Simulation summary

* Ga₂Si₂O₇ (space group C2/m): r2SCAN lowest optical phonon at the zone centre (negative if imaginary) 96.46 cm⁻¹
* W₂TiS₅Te (space group Cm): MS1 (remark: doubtful: the gap is so narrow that the bands may be inverted) hole mass (harmonic mean over directions) 1.285 m_e
* ordered Mg₀.₅Zn₀.₅O (space group P4/nmm), pressurized to 4 GPa: WC volume 9.4 Å³ per atom
* Ca4GeAs (space group P4/mmm), on the lattice of Ca4SnAs: LDA density of states within about 0.2 eV of the Fermi level 0.588 states/eV per atom
* La₆Al₃GaGe₂ (space group C2): r2SCAN volume 28.3 Å³ per atom
* Cd₂MnS₃ (space group P6₃mc): PET-OMat-S (machine-learned potential) (remark: not the ground state; without LO-TO splitting) highest zone-center phonon 307 cm⁻¹
* tetradymite-type Sb₂SeTe₂: PET-OMAD-S+D3(BJ) (machine-learned potential) lowest optical phonon at the zone centre (negative if imaginary) 53.28 cm⁻¹
* ScNi₂Si₂ (space group I4/mmm): HSE06 formation energy -0.82 eV per atom
* Cs₂SrPb₂Se₄ (space group C2/m), (001) in-plane biaxial strain of -0.5%: LDA computed band gap 1.03 eV
* wurtzite cadmium selenide (space group P6₃mc), (112̄0) in-plane biaxial strain of -1.5%: PBEsol+D3(BJ) volume 26.8 Å³ per atom; vs observed: unstrained CdSe (P63mc): volume = 28.05 Å³/atom (diffraction)
* Ba₂AgAuO₄ (space group C2/m): CAM-B3LYP bulk modulus 80 GPa
* TiAl₅ (space group C2/m): r2SCAN volume 16.0 Å³ per atom
* NaHgSe (space group C2/m): r2SCAN mean electronic relative permittivity 5.782, long-wavelength refractive index (mean over directions) 2.405
* TaVN₂ (space group Pmn2₁): PBEsol volume 11.6 Å³ per atom
* L12 TiPd₃: r2SCAN volume 14.7 Å³ per atom; vs observed: volume = 13.94 Å³/atom (diffraction)
* Gd₂BiO₂ (space group I4/mmm), (001) in-plane biaxial strain of -1%: SCAN+rVV10 density of states within about 0.2 eV of the Fermi level 0.118 states/eV per atom, spin polarisation near the Fermi level -2.81 %, largest spin moment on one atom 6.839 μB